Simulation summary

DFT-r2SCAN gives Ni3Al3Si in R-3m a volume of 12.7 Å³ per atom.
MACE-MPA-0 (machine-learned potential) gives Ta2Se5 in C2/c, no. 15 a volume of 25.5 Å³ per atom.
vdW-DF-cx gives Nb4MoGa in P4/mcc, no. 124 (cell parameters taken from Hf4MoGa) a density of states within about 0.4 eV of the Fermi level of 1.246 states/eV per atom.
DFT (LDA) predicts that CrCo5 in P-62m, no. 189 (remark: doubtful) has a density of states within about 0.2 eV of the Fermi level of 1.206 states/eV per atom, a spin polarisation near the Fermi level of -25.40 % and a largest spin moment on one atom of 1.359 μB.
OFR2 gives ordered FeGa0.2Al0.8 in P4/mmm, no. 123 a calculated band gap of 0.00 eV.
SevenNet-0 (machine-learned potential) predicts that Sc4RuCo in P4/mmm, no. 123 (+1% biaxial strain parallel to (001)) has an energy relative to the unstrained cell of 1.336 meV/atom and a mean in-plane stress, positive in tension of 1.098 GPa.
PET-OMAD-S (machine-learned potential) predicts that SrLaNaSTe2 in Cmcm, no. 63 has a shear modulus (Hill average) of 20.21 GPa, a Young's modulus (Hill average) of 50.97 GPa, a Poisson's ratio (Hill average) of 0.261, a longitudinal speed of sound in a polycrystal of 3.543 km/s, a transverse speed of sound in a polycrystal of 2.015 km/s and an elastic Debye temperature of 215.0 K.
DFT-PBEsol predicts that SrCd5Bi4 in P-3m1 (-1% uniaxial strain along [11-20]) has a volume of 29.9 Å³ per atom.
PET-OMat-S (machine-learned potential) predicts that MoFeIrGe in R3m, no. 160 has an elastic constant C44 of 63.93 GPa, a Poisson's ratio (Hill average) of 0.338, a longitudinal speed of sound in a polycrystal of 4.814 km/s, a transverse speed of sound in a polycrystal of 2.381 km/s and an elastic Debye temperature of 329.9 K.
WC predicts that ScTa4Fe5 in P4/mmm, no. 123 has a net magnetic moment of 0.28 μB per atom.
Experimentally, C (Fd-3m) has a volume of 5.67 Å³/atom (293 K, diffraction). r2SCAN+D3(BJ) predicts that carbon in I4/mmm, no. 139 has a volume of 7.3 Å³ per atom.
DFT-r2SCAN gives WRuCu in I4mm, no. 107 (-2% biaxial strain parallel to (110)) a density of states within about 0.2 eV of the Fermi level of 0.918 states/eV per atom, a mean Fermi velocity of 2.280 10⁵ m/s, an energy relative to the unstrained cell of 20.77 meV/atom and a mean in-plane stress, positive in tension of -12.35 GPa.